[r²SCAN+rVV10] AsTe (space group Fm3̄m): shear modulus G = 24 GPa, E-modulus = 65 GPa
[r2SCAN meta-GGA] TiNb2C2 (space group R-3m): average volume per atom = 13 Å³/atom
[r2SCAN meta-GGA] CaAg₂GeS₄ (space group P4̄2m): average volume per atom = 24 Å³/atom
[r²SCAN+rVV10] TlScO₂ (space group Pmmn): ρ_calc = 7.23 g/cm3, E_compound − E_competing phases = 39 meV/atom, cohesive energy = 5.73 eV per atom
[HSE06+D3] Li3As (space group P63/mmc): average volume per atom = 14 Å³/atom [experiment: volume = 16.27 Å³/atom (diffraction)]
[r2SCAN meta-GGA] AgZnInTe₃ (space group I4̄2d), temperature: 300: lattice thermal conductivity along the most conductive direction at 300 K (BTE, r2SCAN) = 2.49 W/m-K, isotopically pure average lattice thermal conductivity at 300 K (r2SCAN, BTE) = 2.34 W/m-K, proportion of heat-carrying phonon scattering due to four-phonon interactions in an r2SCAN BTE calculation at 300 K = 20.8 %, mean free path above which phonons carry half of the heat at 300 K (Boltzmann transport, r²SCAN) = 116.0 nm, lattice thermal conductivity along the a axis at 300 K from the Boltzmann transport equation with r2SCAN = 2.49 W/m-K, lattice thermal cond. κ_latt ∥ b (T = 300 K, r2SCAN, Boltzmann eq.) = 2.49 W/m-K
[derived from AMSET without the carriers' screening of phonons (r²SCAN's bands fitted to HSE06's, with spin-orbit coupling), and from the phonons' Boltzmann equation (r²SCAN+rVV10)] 3R-CuGaO₂: maximum p-type thermoelectric figure of merit at 600 K (κL scaled from 300 K) = 0.064
[r2SCAN meta-GGA] BiSc₄Te₃ (space group P6₃/mmc): average volume per atom = 26 Å³/atom